Calculated properties

Q: What does GGA-PBEsol give for ordered Ge0.5Si0.5MoSb in P-4m2?
A: The D(E) averaged from about 0.2 eV below to about 0.2 eV above E_F is 0.764 states/eV per atom, the C11 is 166.8 GPa, the C12 is 170.4 GPa, the C13 is 114.8 GPa, the C33 is 201.2 GPa and the C44 is 92.53 GPa.

Q: What does GGA-PBEsol give for TiPtPd in P4/nmm?
A: The average volume per atom is 15.1 Å^3/atom.

Task: estimate the PET-OMAD-S (machine-learned potential) result for ordered In0.2Ga0.8N in Imm2.
Answer: average volume per atom 12.1 Å^3/atom

Task: estimate the r2SCAN meta-GGA result for Cs3Rb2CuSb2 (cesium rubidium copper antimonide) in R-3m.
Answer: E_f -0.50 eV per atom

Q: What does r2SCAN meta-GGA give for YGaH6 (yttrium gallium hydride) in R-3m (ε_biax = +1% in the (0001) plane)?
A: The lowest zone-center optical phonon frequency (negative if imaginary) is -515.0 cm⁻¹.

Task: estimate the MS0 result for intermetallic La2PtNiZn4 in Amm2 (keeping the La2PtAuZn4 lattice).
Answer: D(E) averaged from about 0.2 eV below to about 0.2 eV above E_F 0.522 states/eV per atom

Task: estimate the r2SCAN meta-GGA result for Cs2K2ZnAs2 (cesium potassium zinc arsenide) in R-3m (keeping the Cs2K2ZnSb2 lattice).
Answer: lowest zone-center optical phonon frequency (negative if imaginary) 33.48 cm⁻¹

Q: What does PBEsol+SOC give for intermetallic CdPd2Cu in Fm-3m (keeping the ZnPd2Cu lattice)?
A: The D(E) averaged from about 0.2 eV below to about 0.2 eV above E_F is 0.199 states/eV per atom.

Q: What does SCAN give for Nb6PdAu in Pm-3 (remark: doubtful: it includes the strain energy of another functional's geometry)?
A: The E_f is -0.22 eV per atom.

Task: estimate the r2SCAN meta-GGA result for VRhGe (vanadium rhodium germanide) in F-43m.
Answer: D_calc 7.874 g/cm^3, average nearest-neighbor distance 2.494 Å, lattice parameter a 5.759 Å and average Rh-site bond length (8 nearest neighbors) 2.494 Å

Q: What does optPBE-vdW give for In2AlSb3 in Cm?
A: The average volume per atom is 27.5 Å^3/atom.

Task: estimate the PET-OMat-S (machine-learned potential) result for AgNiIn2Bi2 in F222.
Answer: E_f 0.06 eV per atom

Q: What does HSE06+D3 give for elemental nitrogen in P-1?
A: The calculated E_g^dir is 9.380 eV.
Experimentally, N2 (Pa-3) has an optical gap of 8.5 eV (film, 6 K, VUV absorption).

Q: What does r2SCAN meta-GGA give for MgAs2O6 in P-31m?
A: The electron effective mass is 0.38 m_0.

Q: What does RS-DDH give for rhombohedral Al4C3 in R-3m (+3% uniaxial strain along [11-20], other dimensions held)?
A: The calculated bandgap energy is 1.81 eV.
In the lab, unstrained Al4C3 (R-3m) shows a band gap of 3.0 eV (approximate value).

Q: What does DFT-LDA give for intermetallic TaMnIrAl in F-43m (uniaxial strain ε = +1.5% along [111])?
A: The lowest zone-center optical phonon frequency (negative if imaginary) is 167.8 cm⁻¹.